DFT results

r2SCAN meta-GGA predicts that TlPbBiF6 [P-3] has a net magnetization of 0.00 μB/atom. DFT (PBE) gives GdBi2O4Cl [P4/mmm] a bulk modulus B0 of 64 GPa. r2SCAN+U predicts that kieserite-type CoSeO₄·H₂O has an atomic volume of 10.7 Å³ per atom. HSE06 hybrid DFT predicts that KSc₂F₇ [Cmmm, orthorhombic] has a calculated Eg^dir of 8.40 eV. HSE06+D3 gives H4POBr [P1] a net magnetization of 0.00 μB/atom. r2SCAN meta-GGA gives orthorhombic perovskite barium zirconium sulfide an atomic volume of 24.8 Å³ per atom. DFT (PBE) predicts that Sn (tin) [Cmcm, orthorhombic] has an atomic volume of 39.7 Å³ per atom. Experimentally, Sn (I41/amd) has a volume of 27.06 Å³/atom (298 K, diffraction). r2SCAN+rVV10 gives NpB₂O₆ [C2, monoclinic] (remark: the magnetic order is undecided) a net magnetization of 0.00 μB/atom. r2SCAN meta-GGA gives KZnMoF₆ [P4/nmm, tetragonal] a largest site-resolved magnetic moment of 1.65 Bohr magnetons, a magnetic polarization J of 0.00 T and a lowest energy among non-FM spin configurations, referenced to FM of -114 meV per magnetic atom. r2SCAN meta-GGA predicts that Na₃FeO₂ [C2/m, monoclinic] has a volumetric mass density of 2.29 g/cm^3, an energy relative to the most stable decomposition products of 232 meV per atom, a cohesive energy of 3.36 eV per atom and a DOS(EF) of 0.20 per eV per atom. r2SCAN meta-GGA predicts that Tl₃Cu₈S₇ [Pmm2, orthorhombic] has a calculated energy gap of 0.00 eV. r2SCAN+rVV10 gives Cs₂CoO₃ [C2/m, monoclinic] a largest site-resolved magnetic moment of 2.74 Bohr magnetons, a magnetic polarization J of 0.00 T and a lowest energy among non-FM spin configurations, referenced to FM of -361.9 meV per magnetic atom. r2SCAN meta-GGA predicts that Ti₄MnN₂ [I4/mmm, tetragonal] has a volumetric mass density of 5.57 g/cm^3, an energy relative to the most stable decomposition products of 8 meV per atom, a cohesive energy of 5.75 eV per atom and a DOS(EF) of 0.35 per eV per atom. r2SCAN meta-GGA predicts that Fe₂S₃ (iron(III) sulfide) [Cc, monoclinic] has a degree of spin polarisation of a current flowing in the best direction of 0.0 %, a largest altermagnetic splitting between spin-up and spin-down bands of 0.00 eV, an average AM spin splitting of 0.000 eV and an energy of the lowest non-altermagnetic order relative to the lowest altermagnetic order of -10.7 meV per magnetic atom. r2SCAN+rVV10 gives AlSCl [P3m1] a frequency of the softest optical mode at the Brillouin-zone center of 79 cm-1 and a highest zone-centre vibrational frequency including the LO shift of 618 cm-1. an independent-particle absorption spectrum (r2SCAN+rVV10, shifted to HSE06's gap) gives RbCuS [P6₃/mmc, hexagonal] (gap: HSE06, wavelength: 589, thickness: 500) a calculated blueshift of the optical absorption onset from the electronic band gap of 0.01 eV, a spread in the absorption edge across light polarizations of 2.12 eV, an abs. coeff. (589 nm) of 4.00 per μm and a maximum theoretical power conversion efficiency (PCE) of a solar absorber layer 500 nm thick of 29.8 %. HSE06 hybrid DFT gives RhPo6Cl3 [R-3c] a calculated Eg^dir of 1.33 eV. DFT (PBE) gives V3MoN4 [P63/mmc] a net magnetization of 0.00 μB/atom. DFT (PBE) predicts that U₃HfSb₅ [P6₃/mcm, hexagonal] has a net magnetization of 0.87 μB/atom. r2SCAN meta-GGA gives MnTcO4 [I41md] an atomic volume of 10.1 Å³ per atom. r2SCAN meta-GGA gives SrTiGeO5 [Cc] a volumetric mass density of 4.68 g/cm^3, an energy relative to the most stable decomposition products of -19 meV per atom and a cohesive energy of 5.93 eV per atom. r2SCAN meta-GGA gives HfO₂ (hafnium oxide) [Pca2₁, orthorhombic] an atomic volume of 11.1 Å³ per atom. Experiment gives HfO2 (P21/c) a volume of 11.53 Å³/atom (diffraction). r2SCAN meta-GGA predicts that MgBe₄O₅ [I4̄, tetragonal] has a volumetric mass density of 3.03 g/cm^3, an energy relative to the most stable decomposition products of 98 meV per atom and a cohesive energy of 5.99 eV per atom. r2SCAN meta-GGA predicts that NbNiIr [Pmmn] has an E_form of -0.33 eV per atom.